Calculated properties

Calculations on LiIrIn2 in Fm-3m with PBEsol yield an elastic modulus C$_{44}$ of 76.97 GPa, a polycrystalline Poisson's ratio ν (Hill average) of 0.336, a longitudinal wave velocity of the polycrystalline aggregate of 4.079 km/s, a S-wave velocity of the polycrystalline material of 2.028 km/s and a Debye characteristic temperature from elastic data of 264.8 K.

Calculations on rock-salt zirconium carbide in Fm$\bar{3}$m with PBEsol yield an elastic modulus C$_{44}$ of 156.8 GPa, a Drude plasma energy ħω_p averaged over directions of 3.211 eV, a (ρλ)_avg over directions of 30.50 10⁻¹⁶ Ω m², a polycrystalline Poisson's ratio ν (Hill average) of 0.208, a longitudinal wave velocity of the polycrystalline aggregate of 8.320 km/s and a S-wave velocity of the polycrystalline material of 5.051 km/s. In the lab, it shows a C44 of 159.3 GPa (rock salt, single crystal), a Poisson's ratio of 0.196 (cubic, polycrystal, 293 K) and a longitudinal speed of sound of 8.24 km/s (298 K).

With PET-OMat-S+D3(BJ) (machine-learned potential), we obtain for InAl$_{2}$SbAs$_{2}$ in I$\bar{4}$m2 an elastic modulus C$_{44}$ of 39.55 GPa, a polycrystalline Poisson's ratio ν (Hill average) of 0.286, an empirical-model Hv of 4.519 GPa, a longitudinal wave velocity of the polycrystalline aggregate of 4.677 km/s, a S-wave velocity of the polycrystalline material of 2.559 km/s and a Debye characteristic temperature from elastic data of 284.4 K.

Calculations on CaPd in Pm$\bar{3}$m (keeping the CaCd lattice) with PBE yield an elastic modulus C$_{44}$ of 8.50 GPa, a Drude plasma energy ħω_p averaged over directions of 4.315 eV, a (ρλ)_avg over directions of 19.03 10⁻¹⁶ Ω m², a polycrystalline Poisson's ratio ν (Hill average) of 0.210, a longitudinal wave velocity of the polycrystalline aggregate of 2.631 km/s and a S-wave velocity of the polycrystalline material of 1.594 km/s.

Calculations on KAuTe in P6$_{3}$/mmc with PET-OMAD-S (machine-learned potential) yield an elastic modulus C$_{44}$ of 10.16 GPa, a polycrystalline Poisson's ratio ν (Hill average) of 0.281, a longitudinal wave velocity of the polycrystalline aggregate of 2.783 km/s, a S-wave velocity of the polycrystalline material of 1.536 km/s and a Debye characteristic temperature from elastic data of 162.6 K.

With PET-OMAD-S (machine-learned potential), we obtain for greenockite (cadmium sulfide) an elastic modulus C$_{44}$ of 14.49 GPa, a polycrystalline Poisson's ratio ν (Hill average) of 0.374, a longitudinal wave velocity of the polycrystalline aggregate of 4.121 km/s, a S-wave velocity of the polycrystalline material of 1.851 km/s and a Debye characteristic temperature from elastic data of 213.3 K. Experiment gives CdS (P63mc) a C44 of 15 GPa (hexagonal, class 6mm), a Poisson's ratio of 0.38 (hexagonal, 293 K, polycrystal average from single-crystal data), a longitudinal speed of sound of 4.5 km/s (300 K), a transverse speed of sound of 1.8 km/s (300 K) and a Debye temperature of 215 K (hexagonal).

With MACE-MPA-0 (machine-learned potential), we obtain for Al$_{3}$Ag in P4/mmm (keeping the Ru$_{3}$Ag lattice) an elastic modulus C$_{44}$ of 33.42 GPa, a polycrystalline Poisson's ratio ν (Hill average) of 0.390, a longitudinal wave velocity of the polycrystalline aggregate of 6.535 km/s, a S-wave velocity of the polycrystalline material of 2.771 km/s and a Debye characteristic temperature from elastic data of 379.8 K.

With PBEsol, we obtain for TiWRuAl in F-43m an elastic modulus C$_{44}$ of 92.87 GPa, a Drude plasma energy ħω_p averaged over directions of 5.342 eV, a (ρλ)_avg over directions of 7.012 10⁻¹⁶ Ω m², a polycrystalline Poisson's ratio ν (Hill average) of 0.362, a longitudinal wave velocity of the polycrystalline aggregate of 5.362 km/s and a S-wave velocity of the polycrystalline material of 2.495 km/s.

With PBE, we obtain for bcc chromium an elastic modulus C$_{44}$ of 98.77 GPa, a polycrystalline Poisson's ratio ν (Hill average) of 0.293, a longitudinal wave velocity of the polycrystalline aggregate of 7.544 km/s, a S-wave velocity of the polycrystalline material of 4.085 km/s and a Debye characteristic temperature from elastic data of 600.6 K. As measured, it has a C44 of 101 GPa (single crystal), a Poisson's ratio of 0.21 (polycrystal, 295 K), a longitudinal speed of sound of 6.608 km/s (polycrystal, 293 K), a transverse speed of sound of 4.03 km/s (polycrystal, 293 K) and a Debye temperature of 630 K (compiled low-temperature limit).

With PET-OMAD-S (machine-learned potential), we obtain for zircon-type ScAsO4 in I41/amd an elastic modulus C$_{44}$ of 80.65 GPa, a polycrystalline Poisson's ratio ν (Hill average) of 0.296, a longitudinal wave velocity of the polycrystalline aggregate of 7.449 km/s, a S-wave velocity of the polycrystalline material of 4.012 km/s and a Debye characteristic temperature from elastic data of 587.7 K.

With MACE-MPA-0 (machine-learned potential), we obtain for TiCu in P4/mmm (keeping the TiGa lattice) an elastic modulus C$_{44}$ of 54.92 GPa, a polycrystalline Poisson's ratio ν (Hill average) of 0.358, a longitudinal wave velocity of the polycrystalline aggregate of 4.340 km/s, a S-wave velocity of the polycrystalline material of 2.043 km/s and a Debye characteristic temperature from elastic data of 273.4 K. In the lab, unstrained Cu0.5Ti0.5 (alloy, amorphous) shows a Debye temperature of 326 K (calorimetric, melt-spun ribbon, from low-temperature T^3 term, pulse calorimetry). In the lab, unstrained TiCu (amorphous) shows a Poisson's ratio of 0.36 (293 K).

Calculations on half-Heusler TiPdGe with rSCAN yield an elastic modulus C$_{44}$ of 79.58 GPa, a polycrystalline Poisson's ratio ν (Hill average) of 0.334, a longitudinal wave velocity of the polycrystalline aggregate of 5.534 km/s, a S-wave velocity of the polycrystalline material of 2.762 km/s and a Debye characteristic temperature from elastic data of 357.3 K.

With PBEsol, we obtain for strontium nitride bromide in R$\bar{3}$m an elastic modulus C$_{44}$ of 28.42 GPa, a polycrystalline Poisson's ratio ν (Hill average) of 0.251, a longitudinal wave velocity of the polycrystalline aggregate of 4.399 km/s, a S-wave velocity of the polycrystalline material of 2.536 km/s and a Debye characteristic temperature from elastic data of 291.1 K.

Calculations on chalcopyrite copper aluminum ditelluride with PET-OMAD-S (machine-learned potential) yield an elastic modulus C$_{44}$ of 29.89 GPa, a polycrystalline Poisson's ratio ν (Hill average) of 0.333, a longitudinal wave velocity of the polycrystalline aggregate of 3.987 km/s, a S-wave velocity of the polycrystalline material of 1.997 km/s and a Debye characteristic temperature from elastic data of 222.4 K. When it is measured, the Debye temperature is 303 K (chalcopyrite).

Calculations on ZrCoAs in F$\bar{4}$3m with AM05 yield an elastic modulus C$_{44}$ of 84.50 GPa, a polycrystalline Poisson's ratio ν (Hill average) of 0.272, a longitudinal wave velocity of the polycrystalline aggregate of 6.093 km/s, a S-wave velocity of the polycrystalline material of 3.413 km/s and a Debye characteristic temperature from elastic data of 449.3 K.

With MACE-MPA-0 (machine-learned potential), we obtain for Ti$_{2}$InB in P6$_{3}$/mmc an elastic modulus C$_{44}$ of 61.46 GPa, a polycrystalline Poisson's ratio ν (Hill average) of 0.307, a longitudinal wave velocity of the polycrystalline aggregate of 5.898 km/s, a S-wave velocity of the polycrystalline material of 3.113 km/s and a Debye characteristic temperature from elastic data of 411.5 K.

With PBEsol, we obtain for indium phosphide an elastic modulus C$_{44}$ of 43.30 GPa, a polycrystalline Poisson's ratio ν (Hill average) of 0.292, an empirical-model Hv of 4.876 GPa, a longitudinal wave velocity of the polycrystalline aggregate of 4.800 km/s, a S-wave velocity of the polycrystalline material of 2.599 km/s and a Debye characteristic temperature from elastic data of 294.1 K. Experimentally, it has a C44 of 45.6 GPa (zincblende, 300 K), a Poisson's ratio of 0.36, a Knoop hardness of 535 kgf/mm² (zincblende, 300 K), a longitudinal speed of sound of 4.99 km/s, a transverse speed of sound of 3.1 km/s and a Debye temperature of 424 K (sphalerite, 200 K, calorimetric, from heat capacity at the stated temperature).

Calculations on Cd$_{3}$SnS$_{4}$ in P4/mmm with PET-OMAD-S (machine-learned potential) yield an elastic modulus C$_{44}$ of 25.00 GPa, a polycrystalline Poisson's ratio ν (Hill average) of 0.309, a longitudinal wave velocity of the polycrystalline aggregate of 4.394 km/s, a S-wave velocity of the polycrystalline material of 2.309 km/s and a Debye characteristic temperature from elastic data of 280.4 K.

With PET-OMAD-S (machine-learned potential), we obtain for hexagonal WC in P-6m2 an elastic modulus C$_{44}$ of 271.4 GPa, a polycrystalline Poisson's ratio ν (Hill average) of 0.218, a longitudinal wave velocity of the polycrystalline aggregate of 6.717 km/s, a S-wave velocity of the polycrystalline material of 4.036 km/s and a Debye characteristic temperature from elastic data of 610.5 K. In the lab, it shows a C44 of 328 GPa (single crystal, ultrasonic pulse-echo), a Poisson's ratio of 0.22 (298 K), a longitudinal speed of sound of 7.18 km/s (ceramic, 98.5% dense, sound velocity measurement), a transverse speed of sound of 4.4 km/s (ceramic, 98.5% dense, sound velocity measurement) and a Debye temperature of 621 K (calorimetric, per gram-atom basis, average or preferred value, low-temperature heat capacity).

Calculations on hexagonal vanadium diboride (at 10 GPa) with PET-OMAD-S (machine-learned potential) yield an elastic modulus C$_{44}$ of 254.5 GPa, a polycrystalline Poisson's ratio ν (Hill average) of 0.168, a longitudinal wave velocity of the polycrystalline aggregate of 10.69 km/s, a S-wave velocity of the polycrystalline material of 6.756 km/s and a Debye characteristic temperature from elastic data of 1136 K. In the lab, VB2 (P6/mmm) at ambient pressure shows a Debye temperature of 810 K (calorimetric, low temperature, acoustic modes only convention, low-temperature heat capacity).

With PET-OMAD-S (machine-learned potential), we obtain for lithium aluminum telluride in I$\bar{4}$2d an elastic modulus C$_{44}$ of 16.79 GPa, a highest Gamma-point phonon wavenumber of the calculated cell of 337.2 cm-1, a polycrystalline Poisson's ratio ν (Hill average) of 0.330, a longitudinal wave velocity of the polycrystalline aggregate of 3.269 km/s, a S-wave velocity of the polycrystalline material of 1.646 km/s and a Debye characteristic temperature from elastic data of 178.0 K.

With PET-MAD-S 1.6 (machine-learned potential), we obtain for NaAs$_{3}$ in R$\bar{3}$m (remark: doubtful: the cell is unstable against strain in DFT) an elastic modulus C$_{44}$ of 1.22 GPa, a polycrystalline Poisson's ratio ν (Hill average) of 0.418, a longitudinal wave velocity of the polycrystalline aggregate of 2.165 km/s, a S-wave velocity of the polycrystalline material of 0.814 km/s and a Debye characteristic temperature from elastic data of 84.58 K.

Calculations on CdZnS$_{2}$ in P$\bar{4}$m2 with PET-OMAD-S (machine-learned potential) yield an elastic modulus C$_{44}$ of 32.72 GPa, a polycrystalline Poisson's ratio ν (Hill average) of 0.342, a longitudinal wave velocity of the polycrystalline aggregate of 4.652 km/s, a S-wave velocity of the polycrystalline material of 2.280 km/s and a Debye characteristic temperature from elastic data of 272.8 K.

Calculations on Rb$_{3}$TaO$_{8}$ in I$\bar{4}$2m with PET-OMAD-S (machine-learned potential) yield an elastic modulus C$_{44}$ of 8.39 GPa, a polycrystalline Poisson's ratio ν (Hill average) of 0.349, a longitudinal wave velocity of the polycrystalline aggregate of 3.162 km/s, a S-wave velocity of the polycrystalline material of 1.524 km/s and a Debye characteristic temperature from elastic data of 200.2 K.